At the HSE06 level, monoclinic LiAg₂NbSeS₃ (space group Cm) shows a volume of 29 Å³/atom.
At the PET-OMat-S (machine-learned potential) level, tetragonal MgPtCu₂ (space group P4/mmm) shows an energy of formation of -0.4 eV/atom.
According to PBEsol, orthorhombic ZrMo₃N₂ (space group Amm2) (remark: without LO-TO splitting) has a top optical phonon of 688 cm-1.
At the PBEsol+D3(BJ) level, tetragonal Ga₂GeSe (space group I4̄2d) shows a volume of 23 Å³/atom.
According to r2SCAN+rVV10, C49 ZrSi₂ (-1% biaxial strain in the (001) plane) has a calculated band gap of 0.0 eV. In experiments on unstrained ZrSi2 (Cmcm), the band gap is 0 eV (metallic, no gap).
At the LDA level, Cr3Al (space group Pm-3n) (on the lattice of Cr3Si) shows a net moment of 0.0 μB/atom.
At the PBEsol level, cubic HgF₂ (space group Fm3̄m) shows a volume of 14 Å³/atom. Experiment gives it a volume of 14.17 Å³/atom (diffraction).
According to SevenNet-l3i5 (machine-learned potential), orthorhombic Cu₂CdVS₂Se₂ (space group Fmm2) has a volume of 22 Å³/atom.
According to EV93, rhombohedral ordered Cd₀.₈Zn₀.₂Se₀.₄Te₀.₆ (space group R3m) has a mean electron mass of 0.12 m_e.
According to PBEsol, orthorhombic Li₃MgLa₂Pd₄ (space group C222) has an energy of formation of -0.5 eV/atom.
According to HSE06, orthorhombic WMoRu₅Cu (space group Amm2) (remark: doubtful: it includes the strain energy of another functional's geometry) has an energy of formation of 0.0 eV/atom.
At the PBEsol level, monoclinic K₂LiTlI₄ (space group P2/m) shows a calculated smallest direct gap of 3.209 eV.
At the AM05 level, Cs2LiGaCl6 (space group Fm-3m) (at 1 GPa) shows a calculated smallest direct gap of 2.633 eV.
According to PBEsol, trigonal RbZnAlBr₆ (space group P312) has a calculated band gap of 3.4 eV.
According to SOGGA, tetragonal Au₅Li (space group P4/mmm) has an energy of formation of -0.2 eV/atom.
At the r2SCAN+SOC level, tetragonal Ba₂TaSnO₆ (space group P4/mmm) (+0.75% uniaxial strain along [110]) shows a volume of 15 Å³/atom.
At the HSE06 level, La6Al3Ga2Ge (space group C2) shows a density of states within about 0.4 eV of the Fermi level of 0.708 states/eV per atom and a highest zone-centre vibration of the computed cell of 273.6 cm⁻¹.
At the r²SCAN level, ZnAl2Se3S (space group Cm) shows a highest zone-centre vibration of the computed cell of 433.5 cm⁻¹ and an energy of mixing from ZnAl2Se4 and ZnAl2S4 in the P-42m structure of 5.369 meV/atom.
At the PBEsol level, orthorhombic Cs₂CaICl₃ (space group Immm) (remark: doubtful: the cell and its end members may not have kept one structure) shows an energy of mixing from Cs2CaI4 and Cs2CaCl4 in the I4/mmm structure of 56.63 meV/atom.
At the r²SCAN level, cubic Cu₃AsS₄ (space group P4̄3m) (-1% uniaxial strain along [110]) (remark: without LO-TO splitting) shows a top optical phonon of 327 cm-1.
According to r²SCAN, CaNiC (space group P42/mmc) (on the lattice of CaNiN) has a lowest optical phonon at the zone centre (negative if imaginary) of 91.62 cm⁻¹.
At the r²SCAN level, HfRuIrAl (space group F-43m) shows a lattice constant a of 6.242 Å, a density of 13.62 g/cm³ and a mean distance to the nearest neighbour of 2.703 Å.
According to GAM, Ca4P2ClBr (space group P2/m) has a bulk modulus of 35 GPa.
At the r²SCAN level, rhombohedral MgSn₄Se₅ (space group R3̄m) (+0.5% biaxial strain in the (0001) plane) shows a lattice constant a of 4.206 Å, a lattice constant c of 51.34 Å, a density of 5.662 g/cm³, a mean distance to the nearest neighbour of 2.946 Å, a shortest distance from Sn to its first shell of neighbours of 2.994 Å and a longest distance from Sn to its first shell of neighbours of 3.039 Å.
At the LDA level, monoclinic ordered Ge₀.₂Si₀.₈C (space group Cm) shows a calculated band gap of 0.0 eV.
At the r²SCAN level, monoclinic IrPtAl₄ (space group C2/m) shows an electron-phonon coupling constant λ of 0.853 and an electrons' mean free path at 300 K of 7.225 nm.
According to optB88-vdW+SOC, Zr2VFe3 (space group R-3m) (at 4 GPa) (remark: doubtful) has a net moment of 0.4 μB/atom.
At the HSE06 level, tetragonal CsCdTlF₄ (space group I4mm) shows an energy of formation of -2.3 eV/atom.
At the DD-RSH-CAM level, tetragonal La₂O₂Se (space group I4/mmm) (+1% biaxial strain in the (001) plane, other dimensions held) shows a calculated band gap of 3.8 eV.
According to MS-B86bl, rhombohedral Pb₄HgS₃Se₂ (space group R3m) (remark: doubtful) has a mean electron mass of 0.20 m_e.
At the r²SCAN level, tetragonal WRuNi₂ (space group I4̄m2) shows a lattice constant a of 3.700 Å, a lattice constant c of 7.340 Å, a density of 13.30 g/cm³ and a mean distance to the nearest neighbour of 2.606 Å.
According to TM, orthorhombic RuRhPtAl₃ (space group Amm2) has a density of states within about 0.2 eV of the Fermi level of 0.218 states/eV per atom.